At the HSE06 level, RaMg$_2$TeS$_2$ (Immm) shows a calculated min. direct gap of 2.244 eV.
According to HISS, Ba$_2$BiSbO$_6$ (R$\bar{3}$) has a calculated min. direct gap of 4.784 eV.
At the AM05 level, K2NiF4-type Ca$_2$SiO$_4$ shows a calculated min. direct gap of 5.120 eV.
According to DD-r2SCANH, Zn4SnSiO8 (F-43m) has a calculated min. direct gap of 4.409 eV.
At the LDA level, SiGe (P-6m2) (+0.5% biaxial strain in the (0001) plane) shows a calculated min. direct gap of 0.392 eV.
At the HSE06 level, Ba$_2$AgCuSb$_2$ (P$\bar{6}$m2) shows a calculated min. direct gap of 0.938 eV, a m$_h$* (harmonic average over directions) of 0.117 m0, a Hill shear modulus of 29.69 GPa, a Young's modulus (Voigt–Reuss–Hill average) of 72.47 GPa, an elastic tensor component C$_{11}$ of 98.91 GPa and an elastic tensor component C$_{12}$ of 28.81 GPa.
At the r²SCAN level, In2Al2P3Sb (Amm2) shows a calculated min. direct gap of 1.000 eV.
At the r2SCANh level, In$_3$GaP$_4$ (Amm2) (at the lattice parameters of In$_3$GaAs$_4$) shows a calculated min. direct gap of 0.921 eV. Measurements on In0.75Ga0.25P (P63mc) find a band gap of 1.6 eV (nanostructure, 10 K, photoluminescence assigned to band-to-band emission).
At the DD-RSH-CAM level, ZnGe$_2$O$_5$ (C2/c) shows a calculated min. direct gap of 5.960 eV.
At the HSE06 level, NaRhSe$_2$ (P$\bar{3}$m1) shows a calculated min. direct gap of 1.839 eV.
At the HSEsol level, CaMg$_2$In$_2$N$_4$ (Cm) shows a calculated min. direct gap of 1.595 eV.
At the GGA-PBEsol level, Cu2TeF6 (P-31m) shows a calculated min. direct gap of 0.745 eV.
At the AM05 level, Li$_3$TaO$_4$ (I$\bar{4}$2m) shows a calculated min. direct gap of 5.620 eV. When Li3TaO4 (alloy, Fm-3m) is measured, the smallest direct gap is 4.95 eV (diffuse reflectance).
According to HSE06, RbK2LaBr6 (R3, #146) ((0001) biaxial strain, ε∥ = +1%, ε⊥ = 0) has a calculated min. direct gap of 5.742 eV.
At the HSE06 level, CsLiI$_2$ (P4/nmm) shows a calculated min. direct gap of 4.868 eV.
At the LDA (VWN) level, CaIn2SnO6 (R3) (at 12 GPa) shows a calculated min. direct gap of 2.255 eV.
According to HSE06, NaScAg$_2$Cl$_6$ (R3) ((0001) in-plane biaxial strain of +0.75%) has a calculated min. direct gap of 4.462 eV.
According to RS-DDH, In$_5$Ga$_2$P$_5$As$_2$ (R3m) ((0001) in-plane biaxial strain of -0.75%) has a calculated min. direct gap of 0.740 eV.
At the rSCAN level, Mg$_2$GeO$_4$ (Fd$\bar{3}$m) shows a calculated min. direct gap of 3.999 eV. Experiment gives Mg2GeO4 (spinel, Fd-3m) an optical gap of 5.1 eV (film, spectroscopic ellipsometry).
According to r2SCANh, Na$_3$Ag$_2$AuF$_6$ (C2/m) has a calculated min. direct gap of 3.211 eV.
At the r²SCAN level, NaNCO (R-3) shows a calculated min. direct gap of 5.514 eV.
According to LAK, Al2GaInN4 (Amm2) ((001) biaxial strain, ε∥ = -1.5%, ε⊥ = 0) has a calculated min. direct gap of 2.628 eV.
According to HSE06+D3(BJ), BiInSb$_2$S$_6$ (Cm) (at 4 GPa) has a calculated min. direct gap of 1.233 eV.
At the GGA-PBEsol level, InGa3N4 (P-4m2) shows a calculated min. direct gap of 0.853 eV. Experiment gives InGa3N4 (alloy, P63mc) a band gap of 2.55 eV (film, 105 nm, 295 K, optical transmission).
At the B1WC level, defect chalcopyrite HgGa2S4 (I-4) shows a calculated min. direct gap of 2.594 eV. Measurements on it find a smallest direct gap of 2.84 eV (thiogallate, 300 K, optical).
At the SCAN+rVV10 level, AgAlTe2 (Pmn21) (-1.6% biaxial strain in the (100) plane) shows a calculated min. direct gap of 0.280 eV. In experiments on unstrained AgAlTe2 (chalcopyrite, I-42d), the band gap is 2.27 eV (300 K).
According to MS-PBEl, zinc-blende BeS ((001) in-plane biaxial strain of +1.5%) has a calculated min. direct gap of 6.186 eV.
At the GLLB-SC level, BaPb$_3$S$_4$ (Cmmm) (uniaxial [010] strain of +1.6%) shows a calculated min. direct gap of 1.971 eV.
According to r²SCAN, Mg2ZnO3 (P-6m2) (+2% biaxial strain in the (0001) plane, other dimensions held) has a calculated min. direct gap of 2.891 eV.
According to DD-r2SCANH, Zn$_4$SSe$_3$ (P$\bar{4}$3m) (at 6 GPa) has a calculated min. direct gap of 3.229 eV.
At the HSE06 level, chalcopyrite AgInS$_2$ (I$\bar{4}$2d) ((001) in-plane biaxial strain of -3%) shows a calculated min. direct gap of 1.534 eV. Experimentally, unstrained AgInS2 (chalcopyrite, I-42d) has a band gap of 1.9 eV.
At the RS-DDH level, BaBi$_2$O$_6$ (P$\bar{3}$1m) shows a calculated min. direct gap of 3.377 eV. Experiment gives it an optical gap of 1.93 eV (diffuse reflectance).